Simulation summary

- Ni3B2 in #71: DFT-PBEsol (remark: without LO-TO splitting) highest phonon wavenumber at q = 0 (without LO–TO splitting) 760 1/cm
- C30H32N2O2 in #2, at 3 GPa: r2SCAN+D3(BJ) (remark: without LO-TO splitting) highest phonon wavenumber at q = 0 (without LO–TO splitting) 3212 1/cm
- TaCd12 in #204: MACE-MPA-0 (machine-learned potential) (remark: without LO-TO splitting) highest phonon wavenumber at q = 0 (without LO–TO splitting) 127 1/cm
- Zr2TiMoN4 in P2/m: PET-MAD-S 1.6 (machine-learned potential) (remark: without LO-TO splitting) highest phonon wavenumber at q = 0 (without LO–TO splitting) 560 1/cm
- Ta4Mn in #87: MACE-MPA-0 (machine-learned potential) (remark: without LO-TO splitting) highest phonon wavenumber at q = 0 (without LO–TO splitting) 196 1/cm
- CsUAuS3 in Cmcm: PET-OMat-S (machine-learned potential) (remark: without LO-TO splitting) highest phonon wavenumber at q = 0 (without LO–TO splitting) 295 1/cm
- Ca2LaGaCu2Se6 in #6: SevenNet-l3i5 (machine-learned potential) (remark: without LO-TO splitting) highest phonon wavenumber at q = 0 (without LO–TO splitting) 190 1/cm
- ScMn2Ga4 in #139: DFT-HSE06 (remark: doubtful; without LO-TO splitting) highest phonon wavenumber at q = 0 (without LO–TO splitting) 287 1/cm
- Mo6Pt7 in #166: EAM (force field) (remark: without LO-TO splitting) highest phonon wavenumber at q = 0 (without LO–TO splitting) 291 1/cm
- Fe2Co5Ni5 in C2/m: PET-OMat-S (machine-learned potential) (remark: without LO-TO splitting) highest phonon wavenumber at q = 0 (without LO–TO splitting) 266 1/cm
- Cd2Ti2SnO8 in #12: SevenNet-0 (machine-learned potential) (remark: without LO-TO splitting) highest phonon wavenumber at q = 0 (without LO–TO splitting) 642 1/cm
- Mo3Al in Fm-3m: DFT-r2SCAN (remark: without LO-TO splitting) highest phonon wavenumber at q = 0 (without LO–TO splitting) 331 1/cm
- Cd3Be2Se5 in Imm2: PET-OMAD-S (machine-learned potential) (remark: without LO-TO splitting) highest phonon wavenumber at q = 0 (without LO–TO splitting) 488 1/cm
- Hg3SeTe2 in I-4m2, at 6 GPa: DFT-PBEsol (remark: without LO-TO splitting) highest phonon wavenumber at q = 0 (without LO–TO splitting) 183 1/cm
- MgCoCu2B in #123: DFT-PBEsol (remark: without LO-TO splitting) highest phonon wavenumber at q = 0 (without LO–TO splitting) 671 1/cm
- OsO2F4 in P61, +0.5% biaxial strain in the (0001) plane: r2SCAN+D3(BJ) (remark: without LO-TO splitting) highest phonon wavenumber at q = 0 (without LO–TO splitting) 1021 1/cm
- Ir7Sb in #225: PET-OMat-S (machine-learned potential) (remark: without LO-TO splitting) highest phonon wavenumber at q = 0 (without LO–TO splitting) 198 1/cm
- TiAu2Zn in #123: DFT-r2SCAN (remark: without LO-TO splitting) highest phonon wavenumber at q = 0 (without LO–TO splitting) 222 1/cm
- Ti5TaCo6 in Cmmm: PET-OMat-S (machine-learned potential) (remark: without LO-TO splitting) highest phonon wavenumber at q = 0 (without LO–TO splitting) 304 1/cm
- TaRuFeIn in #216: HISS (remark: without LO-TO splitting) highest phonon wavenumber at q = 0 (without LO–TO splitting) 271 1/cm
- Mg3STe2 in #156: GAM (remark: without LO-TO splitting) highest phonon wavenumber at q = 0 (without LO–TO splitting) 372 1/cm
- Ba3Pb2Si2 in #71: PET-OMat-S (machine-learned potential) (remark: without LO-TO splitting) highest phonon wavenumber at q = 0 (without LO–TO splitting) 348 1/cm
- C4F12O5Sb2 in #15, at 2 GPa: HSE06+D3(BJ) (remark: without LO-TO splitting) highest phonon wavenumber at q = 0 (without LO–TO splitting) 1715 1/cm
- Ti8Ni3Ag in #123: DFT-PBEsol (remark: without LO-TO splitting) highest phonon wavenumber at q = 0 (without LO–TO splitting) 324 1/cm
- AuSnSb in #156: DFT-PBEsol (remark: without LO-TO splitting) highest phonon wavenumber at q = 0 (without LO–TO splitting) 135 1/cm
- Ru3CuAl4 in #10: MACE-MPA-0 (machine-learned potential) (remark: without LO-TO splitting) highest phonon wavenumber at q = 0 (without LO–TO splitting) 336 1/cm
- BaSi2 in P4332, +1.5% biaxial strain in the (001) plane: SevenNet-0 (machine-learned potential) (remark: without LO-TO splitting) highest phonon wavenumber at q = 0 (without LO–TO splitting) 268 1/cm; vs experimental value: BaSi2 (orthorhombic, Pnma): highest zone-centre phonon = 486 cm⁻¹ (film, Raman microscopy)
- Ti3Pt4Bi4 in I-42m: DFT-PBEsol (remark: without LO-TO splitting) highest phonon wavenumber at q = 0 (without LO–TO splitting) 250 1/cm
- Ti2WP2 in #127: PET-MAD-S 1.6 (machine-learned potential) (remark: without LO-TO splitting) highest phonon wavenumber at q = 0 (without LO–TO splitting) 389 1/cm
- Lu2CuO4 in #139: MACE-MPA-0 (machine-learned potential) (remark: without LO-TO splitting) highest phonon wavenumber at q = 0 (without LO–TO splitting) 631 1/cm
- Zr3CuN in #63: DFT-r2SCAN (remark: without LO-TO splitting) highest phonon wavenumber at q = 0 (without LO–TO splitting) 517 1/cm
- ZnSiBiSb in #24: DFT-r2SCAN (remark: without LO-TO splitting) highest phonon wavenumber at q = 0 (without LO–TO splitting) 325 1/cm